First-principles data

DFT (PBEsol) run on hexagonal trilithium nitride in P6/mmm (remark: doubtful) finished: static dielectric constant κ = 11; vs experimental value: static permittivity 6 (along c, infrared reflectivity)